Computed values

Compound  Space group  Case  Method  Mean atomic volume [Å³ per atom]  lab value
Sc2GeTe4  #227  -  LDA  30.6  -
InGa2AlP2N2  #3  uniaxial [010] strain of +1%  PET-MAD-S 1.6 (machine-learned potential)  16.4  -
CrRh2Pb  #139  -  PBEsol  15.4  -
MoRh8  #139  -  PET-OMAD-S (machine-learned potential)  13.6  -
Cs2Al2Se3S  #6  -  MACE-MPA-0 (machine-learned potential)  37.8  -
C6FI2N3O6  #5  external pressure of 2 GPa  rVV10  14.2  -
Y3AlTe6  #148  -  r2SCAN  32.8  -
Ti2Co3Al  #166  -  SevenNet-l3i5 (machine-learned potential)  12.9  -
CdSiN2  #122  under biaxial strain of +1.2% in the (001) plane  PET-MAD-S 1.6 (machine-learned potential)  11.8  -
Zr3Hf2S7Se3  #156  -  r2SCAN+D3(BJ)  23.3  -
RuCo3Ge3Si  #146  -  PET-OMat-S (machine-learned potential)  12.7  -
holmium monoselenide  #139  uniaxial [100] strain of +2%  PET-OMat-S (machine-learned potential)  23.5  unstrained HoSe (Fm-3m): volume 22.74 Å³/atom (diffraction)
Al7As4Sb3  #146  uniaxial [0001] strain of +1.6%  r2SCAN  25.8  -
Cs2K2CdAsP  #160  -  PET-OMAD-S (machine-learned potential)  40.5  -
Hf4NiPd7Pb4  #215  -  r2SCAN  18.1  -
Bi4As2Se3  #164  uniaxial [1-100] strain of +1.5%  MACE-MPA-0+D3(BJ) (machine-learned potential)  27.7  -